DFT results

When CuCoSnS4 (copper cobalt tin sulfide) (Imma) is calculated with r2SCAN meta-GGA, the V/N is 17.8 Å³ per atom.
When NH4BePO4 (Pna21) is calculated with r2SCAN meta-GGA, the largest longitudinal piezoelectric stress constant is 0.30 C/m2, the longitudinal d_max is 2.4 pC/N, the magnitude of the hydrostatic piezoelectric coefficient dh is 3.0 pC/N, the piezoelectric voltage constant g33 maximized over crystal orientation is 42.4 mV m/N, the highest thickness coupling coefficient k_t² is 1.2 % and the maximum squared thickness-shear coupling factor is 1.2 %.
We ran r2SCAN and r2SCAN+rVV10 on wurtzite CdTe and found that its static k value is 10.1. Experiment gives CdTe (F-43m) a static permittivity of 10.6 (300 K).
When ZnCrRhO4 (zinc chromium rhodium oxide) (Imma) is calculated with r2SCAN+U, the vibrational contribution to the free energy at 50 K is 73 meV/atom, the vibrational contribution to the free energy at 100 K is 72 meV/atom, the vibrational contribution to the free energy at 200 K is 66 meV/atom, the vibrational contribution to the free energy at 298 K is 53 meV/atom, the vibrational contribution to the free energy at 600 K is -22 meV/atom and the vibrational contribution to the free energy at 1000 K is -177 meV/atom.
We ran r2SCAN+U on TiVF6 (R-3) (at 600 K) and found that its intragranular κ_lat along the a axis (grain size 100 nm) is 2.7 W/m-K, its phonon thermal conductivity in the b direction inside one 100 nm grain is 2.7 W/m-K and its lattice thermal conductivity along the c axis within a single 100 nm grain is 3.5 W/m-K.
When Sr2Bi2Te5 (strontium bismuth telluride) (P-3m1) is calculated with r2SCAN+rVV10 and r2SCAN, the position of the strongest infrared absorption band is 80 cm^-1, the integrated intensity of the strongest infrared absorption band is 823 km/mol, the total infrared intensity is 2438 km/mol and the frequency of the highest polar LO mode is 174 cm^-1.
When YScO2(O2) (Cm) is calculated with r2SCAN meta-GGA, the vibrational contribution to the free energy at 50 K is 68 meV/atom, the vibrational contribution to the free energy at 100 K is 68 meV/atom, the vibrational contribution to the free energy at 200 K is 61 meV/atom, the vibrational contribution to the free energy at 298 K is 47 meV/atom, the vibrational contribution to the free energy at 600 K is -32 meV/atom and the vibrational contribution to the free energy at 1000 K is -192 meV/atom.
When calciotantite (CaTa4O11) is calculated with r2SCAN meta-GGA, the static k value is 37.7. Measurements on it find a static permittivity of 52.3 (along c, LCR meter).